Experiment gives LaNiO2 (P4/mmm) a = 3.958, c = 3.363 Å (infinite-layer tetragonal, 300 K, powder XRD).
Task: estimate the r2SCANh result for infinite-layer LaNiO2.
Answer: cell parameter a 3.960 Å and unit cell dimension c 3.345 Å

Experimentally, Er (P63/mmc) has a C33 of 85.5 GPa (hcp, single crystal, 298 K) and a C44 of 27.4 GPa (295 K, measured values compiled by Hearmon).
Q: What does r2SCAN+D3 give for hcp Er?
A: The single-crystal elastic constant C33 is 91.9 GPa, the single-crystal elastic constant C44 is 31.9 GPa and the single-crystal elastic constant C66 is 30.4 GPa.

Task: estimate the RPBE result for Ni3(BO3)2 kotoite.
Answer: spin moment of nickel 1.57 Bohr magnetons

Q: What does PBE give for Ba2TbNbO6 in I4/m, #87?
A: The clamped-ion dielectric permittivity ε(∞) is 4.83.

Measurements on RbSn2Br5 (I4/mcm) find an optical gap of 3.08 eV (powder, 295 K, diffuse reflectance).
Q: What does PBE0 give for RbSn2Br5 in I4/mcm?
A: The theoretical Eg^dir is 4.01 eV.

When NaGe3P3 (Pmc21) is measured, the volume is 22.51 Å³/atom (93 K, diffraction).
Task: estimate the PBE0 result for NaGe3P3 in Pmc21, #26.
Answer: average volume per atom 22.9 A^3/atom

Experimentally, NiWO4 (P2/c) has a formation enthalpy of -270.9 kcal/mol (298 K).
Task: estimate the r2SCAN+D4 result for wolframite NiWO4.
Answer: enthalpy of formation -2.02 eV per atom

Task: estimate the LAK result for Tl2BiP2S7 in C2/c, #15.
Answer: enthalpy of formation -0.52 eV per atom

Measurements on InSb2Se4Br (C2/m) find a = 20.772, b = 4.002, c = 11.939 Å (293 K, X-ray diffraction, on the paper's own axes).
Task: estimate the rev-vdW-DF2 result for InSb2Se4Br in C2/m.
Answer: cell parameter a 20.898 Å, length of lattice vector b 4.040 Å, unit cell dimension c 11.982 Å and lattice parameter β 118.66 degrees

In experiments on HfPd3 (P63/mmc), the volume is 15.57 Å³/atom (diffraction).
Q: What does r²SCAN give for Ni3Ti-type HfPd3?
A: The average volume per atom is 15.8 A^3/atom.

As measured, BiCu3S3 (P212121) has a = 6.716, b = 7.723, c = 10.395 Å (diffraction, on the paper's own axes).
Task: estimate the r2SCAN-L result for wittichenite BiCu3S3.
Answer: cell parameter a 6.701 Å, length of lattice vector b 7.704 Å and unit cell dimension c 10.510 Å

Q: What does MS2 give for Zn2MoO4(TeO3) in P21, #4?
A: The cell parameter a is 5.145 Å, the length of lattice vector b is 8.459 Å, the unit cell dimension c is 7.244 Å and the lattice parameter β is 99.61 degrees.